Calculated properties

According to PBE, ordered Sn₀.₁Si₀.₄Ge₀.₅ (space group Cm) has an a of 13.41 Å, a cell parameter along the b axis of 4.048 Å and a unit-cell edge length c of 9.911 Å. According to PBE, AlGa2PAs2 (space group Imm2) has an a of 4.007 Å, a cell parameter along the b axis of 12.01 Å, a unit-cell edge length c of 5.655 Å, a mass per unit volume of 4.238 g/cm^3, a mean nearest-neighbour distance of 2.423 Å and a shortest interatomic distance d_min of 2.394 Å. At the PBEsol level, Cu substituting for Mg (site 2 of 2) in Mg3B2O6 (space group Pnnm) (1 in 12) shows an a of 4.484 Å, a cell parameter along the b axis of 5.408 Å, a unit-cell edge length c of 8.418 Å, an average of the 6 shortest interatomic distances from the doping site of 2.110 Å and a ΔV_atom/V_atom of 0.035 %. According to PBE, PbSSeSn (space group R3m) has an a of 4.265 Å and a unit-cell edge length c of 21.02 Å. At the PBE+D3(BJ) level, a La atom occupying a Hf lattice site in HfPt₂Se₃Te₃ (space group P3m1) (1 out of 4) shows an a of 3.886 Å, a unit-cell edge length c of 16.28 Å, an average of the 6 shortest interatomic distances from the doping site of 3.047 Å and a ΔV_atom/V_atom of 1.515 %. According to PBEsol, Hf substituting for Ti (site 1 of 2) in TiSi2C3 (space group P3m1) (1 in 8) has an a of 3.155 Å, a unit-cell edge length c of 15.71 Å, an average of the 4 shortest interatomic distances from the doping site of 2.095 Å and a ΔV_atom/V_atom of 1.053 %. At the PBE level, WMoGe2Si2 (space group Cmmm) shows an a of 4.650 Å, a cell parameter along the b axis of 8.079 Å, a unit-cell edge length c of 4.640 Å, a mass per unit volume of 9.167 g/cm^3, a mean nearest-neighbour distance of 2.645 Å and a shortest interatomic distance d_min of 2.600 Å. At the PBE level, Pb substituting for In (next to 6 In and 6 Sc) in ScTaInC (space group P-6m2) (25% Pb) shows an a of 3.248 Å, a unit-cell edge length c of 14.77 Å, an average of the 12 shortest interatomic distances from the doping site of 3.219 Å and a ΔV_atom/V_atom of 0.473 %. At the PBEsol level, a Sb atom occupying a Sn lattice site in copper iron tin sulfide (Cu₂FeSnS₄) (space group Fmm2) (1 out of 4) shows an a of 7.642 Å, a cell parameter along the b axis of 7.655 Å, a unit-cell edge length c of 10.52 Å, an average of the 4 shortest interatomic distances from the doping site of 2.560 Å and a ΔV_atom/V_atom of 0.481 %. At the PBE level, ordered Ta₁.₅Nb₀.₅O₅ (space group Pm) shows an a of 3.927 Å, a cell parameter along the b axis of 3.863 Å, a unit-cell edge length c of 13.10 Å and a β (conventional cell) of 90.05 degrees. According to PBEsol, substitutional Ir in face-centered cubic Ru (1 out of 27) has an a of 3.770 Å, an average of the 12 shortest interatomic distances from the doping site of 2.674 Å and a ΔV_atom/V_atom of 0.179 %. According to r2SCAN+rVV10, niobium tungsten selenide (NbWSe₄) (space group P3̄m1) has an a of 3.381 Å and a unit-cell edge length c of 26.07 Å. According to PBE, cubic CdTe has an a of 6.618 Å, a mass per unit volume of 5.499 g/cm^3, a mean nearest-neighbour distance of 2.866 Å and a shortest interatomic distance d_min of 2.866 Å. Measurements on CdTe (F-43m) find a = 6.477 Å (cubic) and a density of 5.86 g/cm³ (cubic). According to PBEsol, ordered Ge₁.₅Si₁.₅C (space group P3m1) has an a of 3.385 Å and a unit-cell edge length c of 12.26 Å. At the PBEsol level, a S atom occupying a P lattice site in ordered AlP₀.₅As₀.₅ (space group R3m) (biaxial ε_∥ = +1.2% in (0001) ({111} in cubic indices), 1/7 substitution) shows an a of 3.989 Å, a unit-cell edge length c of 19.07 Å, an average of the 4 shortest interatomic distances from the doping site of 2.468 Å and a ΔV_atom/V_atom of -0.633 %. At the r2SCAN level, Nb substituting for Hf in HfTiC2 (space group R-3m) (14.3% Nb) shows an a of 3.173 Å, a unit-cell edge length c of 15.47 Å, an average of the 6 shortest interatomic distances from the doping site of 2.242 Å and a ΔV_atom/V_atom of -0.834 %. At the PBEsol level, Pb substituting for Ti (site 1 of 2) in Ti4C3 (space group C2/m) (under +3% of biaxial strain in the (10-10) plane, 6.25% Pb) shows an a of 5.969 Å, a cell parameter along the b axis of 3.623 Å, a unit-cell edge length c of 8.532 Å, an average of the 4 shortest interatomic distances from the doping site of 2.295 Å and a ΔV_atom/V_atom of 2.443 %. At the PBEsol level, PdNiGeSi (space group Pm) shows an a of 5.492 Å, a cell parameter along the b axis of 3.369 Å and a unit-cell edge length c of 5.972 Å. At the PBEsol level, TiVSi4 (space group Amm2) shows an a of 3.551 Å, a cell parameter along the b axis of 3.453 Å, a unit-cell edge length c of 13.01 Å, a mass per unit volume of 4.396 g/cm^3, a mean nearest-neighbour distance of 2.467 Å and a shortest interatomic distance d_min of 2.388 Å. At the r2SCAN level, an In atom occupying an Al lattice site (next to 3 As and 1 Sb) in Al₄As₃GaSb₂ (space group Cm) (1 out of 12) shows an a of 7.227 Å, a cell parameter along the b axis of 20.83 Å, a unit-cell edge length c of 4.171 Å, an average of the 4 shortest interatomic distances from the doping site of 2.678 Å and a ΔV_atom/V_atom of 1.348 %. According to PBE, zirconium titanium palladium silicide (ZrTi₂PdSi₄) (space group Pm) has an a of 5.088 Å, a cell parameter along the b axis of 3.722 Å and a unit-cell edge length c of 6.656 Å. According to PBE, a Ga atom occupying a Cu lattice site in copper titanium sulfide (CuTi₂S₄) (space group I4₁/amd) (1 out of 4) has an a of 7.112 Å, a unit-cell edge length c of 10.05 Å, an average of the 4 shortest interatomic distances from the doping site of 2.301 Å and a ΔV_atom/V_atom of 1.092 %. At the r2SCAN level, Sn substituting for Ga (site 3 of 3) in InGa3N4 (space group P3m1) (8.33% Sn) shows an a of 3.300 Å, a unit-cell edge length c of 10.85 Å, an average of the 4 shortest interatomic distances from the doping site of 2.092 Å and a ΔV_atom/V_atom of 2.787 %. At the r2SCAN level, S substituting for N in VN (space group P63/mmc) (5.56% S) shows an a of 2.779 Å, a unit-cell edge length c of 5.312 Å, an average of the 6 shortest interatomic distances from the doping site of 2.239 Å and a ΔV_atom/V_atom of 3.020 %. At the PBEsol level, a F atom occupying an O lattice site (next to 1 Mg and 3 Mo) in magnesium molybdenum oxide (Mg₂Mo₃O₈) (space group P6₃mc) (1 out of 16) (remark: doubtful: the cells may differ in a second way, such as a distortion that only some of them made, so their differences needn't come from the stated change) shows an a of 5.776 Å, a unit-cell edge length c of 10.12 Å, an average of the 4 shortest interatomic distances from the doping site of 2.208 Å and a ΔV_atom/V_atom of -0.967 %. According to r2SCAN, Ge₂HfO₈Zr (space group I4̄) has an a of 4.863 Å and a unit-cell edge length c of 10.56 Å. At the PBEsol level, lanthanum zinc titanium oxide (La₂ZnTiO₆) (space group R3̄) shows an a of 5.605 Å and a unit-cell edge length c of 13.34 Å. At the PBE level, substitutional Fe in Ta (space group Im3̄m) (1 out of 32) shows an a of 3.302 Å, an average of the 8 shortest interatomic distances from the doping site of 2.775 Å and a ΔV_atom/V_atom of -1.352 %. At the PBEsol level, a Zr atom occupying a Ti lattice site (6-fold site) in As₂CNbTi₂ (space group P3m1) (1 out of 8) shows an a of 3.335 Å, a unit-cell edge length c of 9.244 Å, an average of the 6 shortest interatomic distances from the doping site of 2.650 Å and a ΔV_atom/V_atom of 1.534 %. At the PBEsol level, Ge₂N₂O (space group Cmc2₁) shows an a of 9.344 Å, a cell parameter along the b axis of 5.783 Å, a unit-cell edge length c of 5.127 Å, a mass per unit volume of 4.539 g/cm^3, a mean nearest-neighbour distance of 1.790 Å and a shortest interatomic distance d_min of 1.766 Å. As measured, it has a = 9.312, b = 5.755, c = 5.105 Å (time-of-flight neutron diffraction, on the paper's own axes). According to rev-vdW-DF2, Bi substituting for Ti in TiMoS2Te2 (space group P3m1) (1 in 4) has an a of 3.464 Å, a unit-cell edge length c of 13.29 Å, an average of the 3 shortest interatomic distances from the doping site of 2.637 Å and a ΔV_atom/V_atom of 3.902 %. At the PBEsol level, a C atom occupying a N lattice site (next to 3 Mo and 3 Nb) in titanium niobium molybdenum nitride (TiNb₂MoN₄) (space group P3̄m1) (25% C-doped) shows an a of 2.925 Å, a unit-cell edge length c of 11.16 Å, an average of the 6 shortest interatomic distances from the doping site of 2.202 Å and a ΔV_atom/V_atom of 1.463 %.